First-principles data

We ran WC on Fe2AlB2 (space group Cmmm) and found that its net magnetization is 0.52 μ_B/atom. When it is measured, the saturation moment per atom is 0.48 μB (2 K, saturation magnetisation).

When hcp Co (-2.4% [1-100] uniaxial strain, lateral dimensions fixed) is calculated with HISS, the net magnetization is 1.92 μ_B/atom. In experiments on unstrained Co (P63/mmc), the saturation moment per atom is 1.72 μB (bulk).

We ran HSE06 on BaCeCo2O6 (space group P4/mmm, No. 123) (pressure: 2 GPa) (remark: doubtful) and found that its net magnetization is 0.00 μ_B/atom.

When Mn3AuN (space group P-4m2, No. 115) is calculated with HSE06, the net magnetization is 0.00 μ_B/atom.